DFT results

BiSbSe2Te in R3m (-1.2% biaxial strain in the (0001) plane) was studied in DFT (LDA), where its strain energy equals 2.251 meV per atom and its ⟨σ∥⟩ (tension positive) equals -1.083 GPa. Within PBE+D3(BJ), PtTiSe2Te2 in P3m1 (-0.75% (0001) biaxial strain) is found to have a strain along the (0001) plane normal of 0.749 %. Within DFT (PBEsol), GeSiO4 in C2 (+0.8% biaxial strain in the (001) plane) is found to have a cell volume per atom of 15.9 A^3/atom. Rb2Fe2Zn4O7 in P42/mnm was studied in PBE+U, where its cell volume per atom equals 14.2 A^3/atom. AgCsF3 perovskite (+1.5% axial strain in the [110] direction) was studied in DFT (PBE), where its D(E) averaged from about 0.2 eV below to about 0.2 eV above EF equals 0.207 states/eV per atom, its strain energy equals -0.147 meV per atom and its σ (uniaxial, tension positive) equals -0.035 GPa. CdYKN2 in P-4m2 was studied in DFT (PBEsol), where its calculated minimum direct band gap equals 1.198 eV. Al3Ga4SbAs6 in R3m (under 1.5 GPa pressure) was studied in DFT (PBEsol), where its cell volume per atom equals 23.1 A^3/atom. Within DFT (PBEsol), Al4PSb3 in Pmm2 is found to have an E_form of -0.19 eV atom⁻¹. Sc2Ca2CAs2 in P-6m2 (+2.4% axial strain in the [0001] direction) was studied in DFT (PBE), where its strain energy equals 3.598 meV per atom and its σ (uniaxial, tension positive) equals 2.073 GPa. Within DFT (r2SCAN), Zn4Mg2S3Se3 in P3m1 is found to have an E_form of -1.09 eV atom⁻¹. Al7Ni3 in Im-3m (using the Pt3Al7 cell parameters) was studied in DFT (LDA), where its mean NN distance equals 2.543 Å and its average distance from the Ni site to its 9 nearest neighbors equals 2.552 Å. AlBN2 in P3m1 (under 16 GPa pressure) was studied in PBE0@PBE, where its calculated minimum direct band gap equals 7.690 eV. Within DFT (r2SCAN), Pt2TiZn in Fm-3m (using the LiTiPt2 cell parameters) is found to have a D(E) averaged from about 0.2 eV below to about 0.2 eV above EF of 0.600 states/eV per atom and an average Fermi velocity of 5.042 10⁵ m/s. Within DFT (LDA), NbMoS2Se2 in P3m1 is found to have a D(E) averaged from about 0.2 eV below to about 0.2 eV above EF of 0.476 states/eV per atom. Ta3Si3C5 in Cm was studied in DFT (PBEsol), where its E_form equals 0.05 eV atom⁻¹. In the lab, Cr2O3 (R-3c) shows a volume of 9.64 Å³/atom (diffraction). corundum-type chromia was studied in DFT (PBEsol), where its cell volume per atom equals 9.3 A^3/atom. Within MACE-MPA-0 (machine-learned potential), AlIn5Pt3 in P3m1 (-0.5% axial strain in the [0001] direction) is found to have a strain energy of 0.137 meV per atom and a σ (uniaxial, tension positive) of -0.402 GPa. As measured, NiSb (P63/mmc) has a = 3.94, c = 5.14 Å (NiAs type) and a density of 8.639 g/cm³ (breithauptite, niccolite type, 298 K, X-ray diffraction). Within DFT (PBE), breithauptite (nickel antimonide) (relaxed from P63/mmc) is found to have an a-axis lattice constant of 3.965 Å, a lattice parameter c of 5.155 Å, a density of 8.540 g/cm3, a mean NN distance of 2.602 Å and a minimum Ni–neighbor distance d_min of 2.577 Å. Ge4S2SeTe in Pm was studied in PET-OMat-S (machine-learned potential) (remark: doubtful: it includes the strain energy of another functional's geometry), where its E_form equals -0.18 eV atom⁻¹. Within PET-MAD-S 1.6 (machine-learned potential), cubic perovskite cesium magnesium fluoride (+2.4% (001) biaxial strain) is found to have a cell volume per atom of 15.1 A^3/atom. Within DFT (PBE), Cs2Ge2Cl3I3 in P-4m2 is found to have a cell volume per atom of 37.7 A^3/atom. calcite-type cadmium carbonate (-1.5% (10-10) biaxial strain) was studied in DFT (PBEsol), where its calculated Eg equals 2.80 eV. Ir2MnHfB2 in P-62m was studied in DFT (PBE), where its cell volume per atom equals 12.0 A^3/atom. Ga3Cd3K2 in R3m was studied in DFT (PBEsol), where its E_form equals 0.13 eV atom⁻¹. Within DFT (PBE), Ga3PAs2 in P3m1 (shear strain of +1.5% between the [0001] and [1-100] directions) is found to have a hole effective mass (harmonic mean over directions) of 0.089 m_e, a strain energy of 0.620 meV per atom and a shear stress σs of 0.579 GPa. CoLaS3 in R3m (under 4.5 GPa pressure) was studied in DFT (PBE), where its a-axis lattice constant equals 6.292 Å, its lattice parameter c equals 7.718 Å, its density equals 5.536 g/cm3, its mean NN distance equals 2.334 Å and its average distance from the Co site to its 6 nearest neighbors equals 2.257 Å. Within DFT (r2SCAN), Al3Y3In2N8 in Cm is found to have an electron effective mass of 0.27 m_e. Within DFT (PBE), PbTa2S6 in C2/m (remark: doubtful: it includes the strain energy of another functional's geometry) is found to have an E_form of -0.78 eV atom⁻¹. Within PET-OMAD-S (machine-learned potential), Ni3Sb in P6_3/mmc (remark: without LO-TO splitting) is found to have a highest Γ-point phonon frequency of 268 1/cm. Measurements on unstrained Fe3O4 (Fd-3m) find a volume of 10.54 Å³/atom (12 K, diffraction). iron(II,III) oxide (Fe3O4) in Fd-3m (-0.8% (110) biaxial strain) was studied in PET-OMat-S (machine-learned potential) (remark: not the ground state), where its cell volume per atom equals 11.3 A^3/atom. Within DFT (PBEsol), AlScGaInS6 in R3 is found to have a calculated Eg of 1.43 eV. WGeSi in C2/m was studied in PET-OMAD-S (machine-learned potential) (remark: without LO-TO splitting), where its highest Γ-point phonon frequency equals 403 1/cm.